DFT results

crystal	symmetry	system	experiment	theory	calculated band-gap energy [eV]
Li4CuAsBrCl	Imm2	-	-	evGW@r²SCAN	2.7
Lu₅YO₉	P3m1	in the La₅YO₉ lattice	-	DD-r²SCANH	5.3
manganese diboride (MnB₂)	P6₃/mmc	-	MnB2 (P6/mmm): band gap = 0 eV (a metal, no gap)	r²SCAN+rVV10	0.0
ZrRuGa	P6̄2m	-	-	WC	0.0
SrLaPSe	R3m	-	-	DSH	1.8
CaPtCN	P4/nmm	in the CaNiCN lattice	-	r²SCAN	0.0
VNb₃C₂N₂	P3m1	-	-	HSE12+SOC	0.0
Ga4AlAs3N2	C2	-	-	HSE06	1.2
Ba₄ZnCd₃Sn₄	Imm2	-	-	HSE06	0.0
Hf₄PdGa	I422	-	-	HISS	0.0
Sr₇CaAs₄	R3m	in the Sr₇CaP₄ lattice	-	HSE06	0.0
Fr2BaSrF6	Fm-3m	-	-	DD-RSH-CAM	11.1
CuAgGeS2Te	Cm	+3% biaxial strain in the (010) plane	-	HSE06	1.1
CdIn₂GeSbAs₃	Cm	uniaxial strain ∥ [010]: -1.5%	-	B3LYP+SOC	0.4
Ag2Ga2GeO6	C2/m	at 12 GPa	-	HSE06	2.6
Zn₆SSe₄Te	P3m1	-	-	r²SCAN+rVV10	0.9
NbTa	Cmmm	in the NbMo lattice	-	r²SCAN	0.0
Sc3Sb2	R-3m	on the lattice of Sc3Bi2	-	r²SCAN+rVV10	0.0
PtGe2	Fm-3m	on the lattice of PtSn2	unstrained PtGe2 (Pnnm): band gap = 0 eV (metallic, no gap)	HSE03	0.0
SnSi₃	P3m1	-	-	HSE06	0.5
CaBiAsO₆	P312	+1% (112̄0) biaxial strain	-	RS-DDH	4.0
Pt₅Al	P6̄2m	in the Pt₅In lattice	-	PBEsol	0.0
2H-tungsten diselenide	P6₃/mmc	+1.8% [112̄0]/[0001] shear strain	unstrained WSe2 (2H, P63/mmc): band gap = 1.3 eV (time-resolved ARPES)	HSE06+D3(BJ)	1.5
cadmium pyrotantalate (Cd₂Ta₂O₇)	Fd3̄m	-	band gap = 3.35 eV	PBEsol	2.0